DFT results

Experimentally, Ta2O5 (phase not stated) has a band gap of 4.0 eV (n-type). Calculations on H substituting for O (site 3 of 3) in Ta2O5 in Cmmm (5% H) with DFT (PBEsol) yield a theoretical largest energy gap near the Fermi level of 2.347 eV and a theoretical electronic gap between occupied and empty levels of 0.000 eV.

With DFT (PBEsol), we obtain for KCuH2 (potassium copper hydride) in I-42d, #122 a theoretical largest energy gap near the Fermi level of 2.267 eV and a theoretical electronic gap between occupied and empty levels of 2.267 eV.

Calculations on ScSbSe2Te in P1, #1 with rVV10 yield a theoretical largest energy gap near the Fermi level of 0.305 eV and a theoretical electronic gap between occupied and empty levels of 0.305 eV.

In the lab, undoped AgGaO2 (R-3m) shows an optical gap of 2.4 eV (powder, optical onset). With hybrid DFT (HSE06), we obtain for substitutional lead on the gallium site in alpha-AgGaO2 (1 in every 13 substituted) a theoretical largest energy gap near the Fermi level of 1.412 eV and a theoretical electronic gap between occupied and empty levels of 0.000 eV.

Calculations on K2CuP (potassium copper phosphide) in Cmcm, #63 with hybrid DFT (HSE06) yield a theoretical largest energy gap near the Fermi level of 1.883 eV and a theoretical electronic gap between occupied and empty levels of 1.883 eV.

Calculations on substitutional manganese on the tin site in Sn6SiO8 in F-43m, #216 (16.7% Mn doping) with hybrid DFT (HSE06) yield a theoretical largest energy gap near the Fermi level of 1.518 eV, a theoretical electronic gap between occupied and empty levels of 1.518 eV, a total spin magnetic moment of the cell of 5 μB and a maximum site-projected spin moment of 4.226 μB.

With r2SCAN+D3(BJ), we obtain for substitutional selenium on the antimony site (site 4 of 6) in In5Al3Sb8 (indium aluminum antimonide) in Amm2, #38 (1 in every 16 substituted) a theoretical largest energy gap near the Fermi level of 0.426 eV and a theoretical electronic gap between occupied and empty levels of 0.000 eV.

When undoped AlP (F-43m) is measured, the band gap is 2.52 eV (0 K, indirect). Calculations on substitutional bromine on the phosphorus site in cubic AlP (3.7% Br doping) with HISS yield a theoretical largest energy gap near the Fermi level of 2.582 eV.